DFT results

Calculations on a neutral Zn-on-Cd antisite (site 2 of 2) in CdZnS2 (Pmm2) (24-atom cell) with HSE06 yield a calculated widest DOS gap near the Fermi level E_F of 2.542 eV and a calculated HOMO-LUMO energy gap ΔE_HL of 2.542 eV.
With mTASK, we obtain for Al replacing In (site 1 of 7) in In₇GaSe₅S₃ (P3m1, no. 156) (4.76% Al doping) a calculated widest DOS gap near the Fermi level E_F of 1.671 eV and a calculated HOMO-LUMO energy gap ΔE_HL of 1.671 eV.
With HSE06, we obtain for Lu replacing Mg in chalcopyrite MgSiAs₂ (substituted fraction x = 1/16) (remark: doubtful: the k-mesh, or the interpolation on it, may be too coarse) a calculated widest DOS gap near the Fermi level E_F of 1.732 eV. In experiments on undoped MgSiAs2 (I-42d), the optical gap is 1.83 eV (at an unstated temperature).
With TASK, we obtain for Pb₇S₄Se₃ (P1, no. 1) a calculated widest DOS gap near the Fermi level E_F of 1.305 eV and a calculated HOMO-LUMO energy gap ΔE_HL of 1.305 eV.